DFT results

monoclinic In2Al2S5O [C2], uniaxial [100] strain of +2% | r2SCAN | volume 18 Å³ per atom
WMoS4 [Cm], -3.6% biaxial strain in the (100) plane | r2SCAN+D3(BJ) | volume 17 Å³ per atom
tetragonal WRuN [I-4m2] | r2SCAN | volume 12 Å³ per atom
BaAl2ZrO6 [R32], at 4 GPa | rigid-ion Morse (force field) | volume 11 Å³ per atom
W2CoSi [F-43m] | RPBE | volume 14 Å³ per atom
rhombohedral MgAg [R-3m] | r2SCAN+D4 | volume 18 Å³ per atom; vs experiment: MgAg (Pm-3m): volume = 17.64 Å³/atom (diffraction)
Li7Sn2 [Cmmm], +1% uniaxial strain along [010] | r2SCAN | volume 18 Å³ per atom; vs experiment: unstrained Li7Sn2 (Cmmm): volume = 17.84 Å³/atom (diffraction)
zinc-blende cadmium(II) sulfide [F-43m] | PBEsol | volume 25 Å³ per atom; vs experiment: volume = 24.81 Å³/atom (diffraction)
PdNiGe [Pmn21] | PET-OMat-S (machine-learned potential) (remark: doubtful: it relaxed to a cell whose proportions differ from the given one's by over 8%) | volume 14 Å³ per atom
InAlAsSb [R3m], -1% uniaxial strain along [0001] | r2SCAN | volume 29 Å³ per atom
Ca4SbAs [I4mm] | PBEsol | volume 29 Å³ per atom
HfZr2TiO8 [P-4m2] | PBEsol | volume 11 Å³ per atom
tetragonal HfNbCr2Mo4 [P4/mmm], uniaxial [001] strain of -1% | PBEsol | volume 15 Å³ per atom
CsCl-type thallous iodide | MACE-MPA-0 (machine-learned potential) | volume 40 Å³ per atom; vs experiment: volume = 36.99 Å³/atom (diffraction)
dhcp aluminum, initial structure: P63/mmc | PBEsol | volume 16 Å³ per atom; vs experiment: Al (Fm-3m): volume = 16.60 Å³/atom (diffraction)
monoclinic In2GaAlO6 [Cm], biaxially strained by -1% in the (001) plane | MACE-MPA-0+D3(BJ) (machine-learned potential) | volume 12 Å³ per atom
monoclinic PtNi7Ge7Si [Cm], biaxially strained by -0.8% in the (001) plane | r2SCAN | volume 13 Å³ per atom
orthorhombic Nb2CSi [Pmmn] | PBE | volume 14 Å³ per atom
Cu3Au-type NiPt3 | PBEsol (remark: not the ground state) | volume 14 Å³ per atom
trigonal Pb2GeSe3 [P-3m1], biaxially strained by +0.5% in the (10-10) plane | PBEsol | volume 26 Å³ per atom
trigonal SnSi3 [P3m1], pressure: 3 GPa | r2SCAN | volume 22 Å³ per atom
orthorhombic WMoAl4 [F222] | PBE | volume 15 Å³ per atom
monoclinic RuNiGe2 [P21], biaxially strained by -3% in the (010) plane | SevenNet-0 (machine-learned potential) | volume 14 Å³ per atom
tetragonal Hf3Ti2O10 [I4/mmm] | rSCAN | volume 10 Å³ per atom
orthorhombic Sc3CoB2C2 [Imm2], biaxially strained by -1% in the (010) plane | PET-OMat-S (machine-learned potential) | volume 12 Å³ per atom
trigonal TiO2 (titania) [P3221], biaxially strained by +1.5% in the (0001) plane | GFN1-xTB (tight binding) | volume 17 Å³ per atom; vs experiment: unstrained TiO2 (P42/mnm): volume = 10.39 Å³/atom (diffraction)
cubic Rb (rubidium) [Im-3m] | SevenNet-l3i5 (machine-learned potential) | volume 97 Å³ per atom; vs experiment: volume = 88.23 Å³/atom (77 K, diffraction)
argutite (germanium oxide), biaxially strained by +1% in the (001) plane | r2SCAN | volume 9 Å³ per atom; vs experiment: unstrained GeO2 (P42/mnm): volume = 9.23 Å³/atom (diffraction)
orthorhombic SrRuO3 (SRO) [Imma] | PET-OMat-S (machine-learned potential) | volume 12 Å³ per atom; vs experiment: SrRuO3 (Pnma): volume = 12.08 Å³/atom (diffraction)
orthorhombic tridymite (SiO2) [C2221], -1.2% uniaxial strain along [100] | Tersoff (force field) | volume 16 Å³ per atom; vs experiment: unstrained SiO2 (C2221): volume = 15.08 Å³/atom (diffraction)
InLiO [P4/mmm], +1.5% biaxial strain in the (110) plane | rSCAN | volume 13 Å³ per atom
cubic CsO4Cl [F-43m] | PBE | volume 22 Å³ per atom; vs experiment: volume = 21.01 Å³/atom (diffraction)